Computed values

Task: estimate the DFT-PBE result for Sr2GaAl2Ge in #25 (+1.5% biaxial strain in the (100) plane).
Answer: density of states within about 0.2 eV of the Fermi level 0.352 states/eV per atom

Task: estimate the HSE06@PBE result for LaYTa2O8 in C2.
Answer: calculated band gap 5.90 eV

Task: estimate the DFT-PBE result for Rb2AgTiF6 in #225 (remark: doubtful: the average over energy may be far from the value at the Fermi level itself, and can even change the other way).
Answer: density of states within about 0.2 eV of the Fermi level 0.778 states/eV per atom

Task: estimate the DFT (LDA) result for Ni2OSI2 in Pmm2 (+3.6% shear strain between [010] and [001]) (remark: doubtful: it relaxed to a cell whose proportions differ from the given one's by over 8%).
Answer: energy relative to the unstrained cell 0.306 meV/atom and shear stress 0.181 GPa

Task: estimate the HSE06@PBE result for rhombohedral perovskite LaAlO3 (+1% biaxial strain in the (11-20) plane).
Answer: calculated smallest direct gap 5.391 eV
Experimentally, unstrained LaAlO3 (R-3c) has a band gap of 5.6 eV (single crystal, optical measurement).

Q: What does DFT-r2SCAN give for NbZr2Ta5Si4 in #35?
A: The density of states within about 0.4 eV of the Fermi level is 0.557 states/eV per atom.

Task: estimate the DFT-PBEsol result for PdIn in Pm-3m.
Answer: volume 17.1 Å³ per atom

Q: What does DFT-PBEsol give for a two-dimensional structure of NiO?
A: The lattice constant a is 2.668 Å, the mean distance to the nearest neighbour is 1.886 Å, the height between the outermost atoms is 0.000 Å, the shortest distance from O to its first shell of neighbours is 1.886 Å and the longest distance from O to its first shell of neighbours is 1.886 Å.

Task: estimate the DFT-PBEsol result for Sn3SiGe2 in #44 (-1% biaxial strain in the (001) plane).
Answer: volume 27.6 Å³ per atom

Task: estimate the PET-MAD-S 1.6 (machine-learned potential) result for β-Si3N4.
Answer: volume 10.4 Å³ per atom
As measured, Si3N4 (P63/m) has a volume of 10.42 Å³/atom (diffraction).

Q: What does PBE+D3(BJ) give for H2O in #102?
A: The volume is 6.3 Å³ per atom.
Experimentally, H2O (R-3) has a volume of 8.32 Å³/atom (diffraction).

Q: What does DFT-r2SCAN give for a sheet of BiCl3?
A: The calculated band gap is 3.81 eV.